{"compound": "CaAl2O4(311) surface", "space_group": "Fd-3m, #227", "method": "r2SCAN+rVV10", "surface energy [J/m2]": 1.20}
{"compound": "AlTaO4", "space_group": "P2/c, #13", "method": "r2SCAN+rVV10", "magnetic moment [μB/atom]": 0.00}
{"compound": "MgBeSn2As4(101) surface", "space_group": "I-4, #82", "method": "r2SCAN+rVV10", "surface energy [J/m2]": 0.80}
{"compound": "SrPd3In2(30-31) surface", "space_group": "P6/mmm, #191", "method": "DFT-r2SCAN", "work function Φ [eV]": 3.72}
{"compound": "Mn2Pt6B", "space_group": "Fm-3m", "system": "(111) surface", "method": "DFT-r2SCAN", "work function Φ [eV]": 5.45}
{"compound": "ScTa2S6", "space_group": "C2/m, #12", "method": "r2SCAN+rVV10", "crystal density [g/cc]": 5.35, "decomposition energy (negative if stable) [meV/atom]": 23, "E_coh [eV atom⁻¹]": 5.78, "Fermi-level density of states [per eV per atom]": 0.36}
{"compound": "body-centered cubic Mo", "system": "single bismuth impurity atom", "method": "DFT-r2SCAN", "solution energy of Bi on the Mo site [eV]": 2.30, "heat of solution of bismuth on the molybdenum sublattice at the solubility limit [eV]": 2.30, "change in supercell volume on replacing one molybdenum atom with bismuth [Å³]": 6.8}
{"compound": "YSiSe3", "space_group": "P21/c, #14", "system": "start: r²SCAN", "method": "G₀W₀@r2SCAN", "G0W0-corrected r2SCAN minimum direct band gap [eV]": 3.24, "energy difference between the lowest direct and fundamental quasiparticle gaps (G₀W₀, r²SCAN starting point) [eV]": 0.16}
{"compound": "Ca3Au4(10-10) surface", "space_group": "R-3, #148", "method": "DFT-r2SCAN", "surface energy [J/m2]": 0.78}
{"compound": "Cr5B3", "space_group": "I4/mcm, #140", "method": "DFT-r2SCAN", "rigidity modulus [GPa]": 216, "Young modulus [GPa]": 527}
{"compound": "Sr2LuRuO6 double perovskite", "system": "neutral O vacancy defect, in the oxygen-rich limit", "method": "DFT-r2SCAN", "energy of formation [eV]": 4.17}
{"compound": "Sm2Te3", "space_group": "Pnma, #62", "method": "DFT-HSE06", "remark": "4f levels left out", "computed minimum direct band gap [eV]": 0.45, "observed": "band gap 0.7 eV"}